{"compound": "ScZrN", "space_group": "P3m1, trigonal", "method": "hybrid DFT (HSE06)", "electronic DOS in a window of about ±0.2 eV centered on the Fermi energy [states/eV per atom]": 0.480, "mean Fermi speed [10⁵ m/s]": 3.276, "C11 [GPa]": 298.3, "C12 [GPa]": 58.87, "C13 [GPa]": 54.68, "C33 [GPa]": 246.9}
{"compound": "zinc indium telluride (ZnIn₂Te₄)", "space_group": "I4̄, tetragonal", "method": "DFT (LDA)", "E_form [eV atom⁻¹]": -0.3}
{"compound": "LaGaSe2", "space_group": "P21", "method": "PET-MAD-S 1.6 (machine-learned potential)", "remark": "without LO-TO splitting", "highest phonon wavenumber at q = 0 (without LO–TO splitting) [cm-1]": 208}
{"compound": "Ti₄ZnInO₂", "space_group": "P6̄m2, hexagonal", "system": "biaxially strained by -1.2% in the (101̄0) plane", "method": "DFT (PBEsol)", "mean atomic volume [Å³/atom]": 13}
{"compound": "NiAlGe", "space_group": "P4/nmm", "method": "DFT (PBEsol)", "E_form [eV atom⁻¹]": -0.4}
{"compound": "InGeSb₂", "space_group": "R3̄m, rhombohedral", "method": "DFT (r2SCAN)", "remark": "without LO-TO splitting", "highest phonon wavenumber at q = 0 (without LO–TO splitting) [cm-1]": 135}
{"compound": "M'-lutetium tantalate", "method": "DFT (r2SCAN)", "average distance between Lu and its 6 nearest neighbours [Å]": 2.278}
{"compound": "TaWVC₃", "space_group": "R3, rhombohedral", "method": "DFT (PBEsol)", "resistivity–mean free path product in the basal plane [10⁻¹⁶ Ω m²]": 7.448, "c-axis resistivity–mean free path product [10⁻¹⁶ Ω m²]": 9.339, "ν_VRH": 0.275, "polycrystalline longitudinal sound velocity [km/s]": 6.830, "polycrystalline shear wave velocity [km/s]": 3.807, "θ_D from elastic constants [K]": 581.0}
{"compound": "MgTlBiCl₆", "space_group": "P312, trigonal", "method": "DFT (PBEsol)", "bulk modulus [GPa]": 18}
{"compound": "YInGe2O7", "space_group": "C2", "method": "DFT (r2SCAN)", "remark": "doubtful: the cell and its end members may not have kept one structure", "alloy formation enthalpy from the C2/m parent compounds In₂Ge₂O₇ and Y₂Ge₂O₇ [meV/atom]": -2.495}
{"compound": "SnGeP2", "space_group": "I-42d", "method": "DFT (r2SCAN)", "mass density [g/cm3]": 4.621, "mean nearest-neighbour distance [Å]": 2.457, "lattice parameter along the a axis [Å]": 6.596, "c lattice constant [Å]": 8.368, "⟨d_NN⟩ (Sn site, 4-fold coordination) [Å]": 2.797}
{"compound": "BaRh6Si4", "space_group": "P-6m2", "method": "DFT (r2SCAN)", "electronic DOS in a window of about ±0.4 eV centered on the Fermi energy [states/eV per atom]": 0.336}
{"compound": "Ga8P4As3Sb", "space_group": "P3m1", "method": "DFT (LDA)", "mean atomic volume [Å³/atom]": 22}
{"compound": "Li₅Ga₄", "space_group": "P3̄m1, trigonal", "method": "MACE-MPA-0 (machine-learned potential)", "mean atomic volume [Å³/atom]": 15}
{"compound": "Be2GeTiP4", "space_group": "I-4", "method": "DFT (PBEsol)", "calculated E_g (direct) [eV]": 0.880}
{"compound": "Cu2Sb-type manganese aluminum germanide", "system": "biaxially strained by -2% in the (110) plane", "method": "r2SCAN+rVV10", "electronic DOS in a window of about ±0.2 eV centered on the Fermi energy [states/eV per atom]": 0.313, "DOS spin polarization near E_F [%]": 41.58, "largest local magnetic moment (spin contribution) [Bohr magnetons]": 2.462, "E(ε) − E(0) [meV/atom]": 11.82, "average in-plane stress (σ_xx + σ_yy)/2 (tensile > 0) [GPa]": -6.634, "measured": "unstrained MnAlGe (P4/nmm): ordered moment = 1.4 μB (powder, for Mn, neutron diffraction)"}
{"compound": "CoMn₃Ni₄", "space_group": "P4/mmm, tetragonal", "method": "DFT (PBEsol)", "remark": "not the ground state; without LO-TO splitting", "highest phonon wavenumber at q = 0 (without LO–TO splitting) [cm-1]": 286}
{"compound": "HfZrCN", "space_group": "Pmm2, orthorhombic", "method": "DFT (r2SCAN)", "electron-phonon mass enhancement parameter λ": 0.900, "electronic mean free path ℓ at room temperature [nm]": 3.538}
{"compound": "LuInTa₂O₈", "space_group": "Cm, monoclinic", "method": "SCAN+rVV10", "remark": "doubtful", "conduction-band effective mass [m_0]": 1.33}
{"compound": "Ga₃BNAs₃", "space_group": "Pmm2, orthorhombic", "method": "PET-OMat-S (machine-learned potential)", "θ_D from elastic constants [K]": 401.6}
{"compound": "GeSi₇", "space_group": "P4̄3m, cubic", "system": "+2.4% strain along [111], no Poisson relaxation", "method": "B1WC", "calculated bandgap energy [eV]": 1.0}
{"compound": "PdSe₂I₆", "space_group": "P1̄, triclinic", "system": "under 4 GPa", "method": "r2SCAN+D3(BJ)", "lowest zone-centre optic mode frequency (negative when imaginary) [cm-1]": 29.63}
{"compound": "Ca₂VNi₂", "space_group": "C2/m, monoclinic", "method": "hybrid DFT (HSE06)", "mean atomic volume [Å³/atom]": 20}
{"compound": "TlO", "space_group": "I4/mmm, tetragonal", "method": "MACE-MPA-0+D3(BJ) (machine-learned potential)", "mean atomic volume [Å³/atom]": 21}